{"formula": "Al2MgCaLi2N4", "sg": "P21/c, monoclinic", "xc": "DFT (r2SCAN)", "volume [Å³/atom]": 11}
{"formula": "rhombohedral Al4C3", "sg": "R-3m", "xc": "DFT (r2SCAN)", "volume [Å³/atom]": 11, "observed": "volume = 11.42 Å³/atom (diffraction)"}
{"formula": "Pb2Cs2O3", "sg": "Cmcm, orthorhombic", "xc": "hybrid DFT (HSE06)", "volume [Å³/atom]": 28}
{"formula": "CdSnO3", "sg": "R3c", "xc": "DFT (r2SCAN)", "volume [Å³/atom]": 12}
{"formula": "SrAl4O7", "sg": "P63/m", "xc": "DFT (r2SCAN)", "volume [Å³/atom]": 11, "observed": "SrAl4O7 (C2/c): volume = 13.03 Å³/atom (diffraction)"}
{"formula": "K3Ir9In3Sn8", "sg": "R32", "xc": "DFT (r2SCAN)", "volume [Å³/atom]": 24}
{"formula": "beta-diniobium nitride", "sg": "P-31m, trigonal", "xc": "DFT (PBEsol)", "volume [Å³/atom]": 13}
{"formula": "Mn16O48ICl15", "sg": "Pm, monoclinic", "xc": "HSE06+D3", "volume [Å³/atom]": 18}
{"formula": "ZrRu2Si", "sg": "Fm-3m, cubic", "xc": "DFT (r2SCAN)", "volume [Å³/atom]": 15}
{"formula": "Ti8Sc2CuN8", "sg": "C2, monoclinic", "xc": "DFT (r2SCAN)", "volume [Å³/atom]": 11}
{"formula": "Ti3Zn2Se2S6", "sg": "P43212, tetragonal", "xc": "r2SCAN+rVV10", "volume [Å³/atom]": 20}
{"formula": "K2SiO3", "sg": "Cmce", "xc": "DFT (r2SCAN)", "volume [Å³/atom]": 16, "observed": "K2SiO3 (P21/c): volume = 16.80 Å³/atom (diffraction)"}
{"formula": "SrLa4NiS4", "sg": "Cmcm", "xc": "DFT (PBEsol)", "volume [Å³/atom]": 25}
{"formula": "VO2F·H2O", "sg": "P1, triclinic", "xc": "r2SCAN+rVV10", "volume [Å³/atom]": 10}
{"formula": "Hf9Ta7N24", "sg": "C2", "xc": "DFT (r2SCAN)", "volume [Å³/atom]": 12}
{"formula": "Na7AsS2", "sg": "Cmcm, orthorhombic", "xc": "HSE06+D3", "volume [Å³/atom]": 21}